1. orthorhombic SnS in Ama2, #40: r2SCAN+rVV10 magnetic moment 0.00 μB/atom
2. tetragonal La3Ti2Ge4N11 in P4bm, #100: HSE06 hybrid DFT magnetic moment 0.00 μB/atom
3. hexagonal MgBeMn2Ga4Mo3O16 in P63mc, #186: HSE06 hybrid DFT magnetic moment 0.00 μB/atom
4. monoclinic Ga2O3: HSE06+D3 magnetic moment 0.00 μB/atom
5. orthorhombic Ba2PtSi in Cmcm, #63: r2SCAN meta-GGA magnetic moment 0.00 μB/atom
6. orthorhombic BaLu2MnO5 in Pnma, #62: r2SCAN+U magnetic moment 0.00 μB/atom
7. tetragonal Mn4FeAl5Si5 in I4mm, #107: r2SCAN meta-GGA (remark: the magnetic order is undecided) magnetic moment 0.06 μB/atom
8. cubic In2Ge2O6F in Fd-3m, #227: r2SCAN+rVV10 magnetic moment 0.00 μB/atom
9. trigonal LaZnGeH in P3m1, #156: HSE06 hybrid DFT magnetic moment 0.00 μB/atom
10. orthorhombic BaCr2VO6 in Cmc21, #36: r2SCAN+U magnetic moment 0.00 μB/atom
11. trigonal Al2TeO6 in P-31m, #162: r2SCAN meta-GGA magnetic moment 0.00 μB/atom
12. NaPd3Hg4Tl in P6/mmm: r2SCAN meta-GGA magnetic moment 0.00 μB/atom
13. monoclinic Sb2TeO8 in P21/c, #14: HSE06 hybrid DFT magnetic moment 0.00 μB/atom
14. orthorhombic SnGe4Se5 in Pnma, #62: r2SCAN+rVV10 magnetic moment 0.00 μB/atom
15. monoclinic Pb7Sb2F20 in P21/m, #11: r2SCAN+rVV10 magnetic moment 0.00 μB/atom
16. tetragonal Cu2HgSiTe4 in I-4, #82: r2SCAN meta-GGA magnetic moment 0.00 μB/atom
17. Ni3SiH in R-3c: r2SCAN meta-GGA magnetic moment 0.00 μB/atom
18. monoclinic Bi2In4S9 in P21/m, #11: r2SCAN+rVV10 magnetic moment 0.00 μB/atom
19. trigonal Dy2O3 in P-3m1, #164: r2SCAN meta-GGA (remark: 4f moments left out) magnetic moment 0.00 μB/atom
20. triclinic BaSr3Si2O8 in P-1, #2: r2SCAN meta-GGA magnetic moment 0.00 μB/atom
21. tetragonal Ca3YO4 in I4/mmm, #139: r2SCAN meta-GGA magnetic moment 0.00 μB/atom
22. triclinic Zn3(PO4)2 in P-1, #2: HSE06 hybrid DFT magnetic moment 0.00 μB/atom
23. tetragonal V2Mn5Co2Al3 in I4mm, #107: r2SCAN meta-GGA magnetic moment 0.28 μB/atom
24. calcite-type VBO3 in R-3c: r2SCAN+U+rVV10 magnetic moment 0.40 μB/atom [lab value: saturation moment per atom 0.362 μB (single crystal, static magnetisation)]
25. cubic Rb4Cu3MgF12 in Im-3, #204: r2SCAN meta-GGA magnetic moment 0.15 μB/atom
26. V2CrMnSi in Cm: r2SCAN meta-GGA magnetic moment 0.00 μB/atom
27. trigonal Bi2GaAsTe6 in P3m1, #156: r2SCAN+rVV10 magnetic moment 0.00 μB/atom
28. orthorhombic AuSi2As2P in Cmc21, #36: HSEsol magnetic moment 0.00 μB/atom
29. monoclinic Tl5AlO4 in P21/c, #14: r2SCAN meta-GGA magnetic moment 0.00 μB/atom
30. tetragonal Zn2GeAs5 in I-42m, #121: r2SCAN meta-GGA magnetic moment 0.00 μB/atom
31. triclinic Sr21La6O26 in P1, #1: r2SCAN meta-GGA magnetic moment 0.00 μB/atom
32. orthorhombic AgNbO3 in Pbcm, #57: HSE06 hybrid DFT magnetic moment 0.00 μB/atom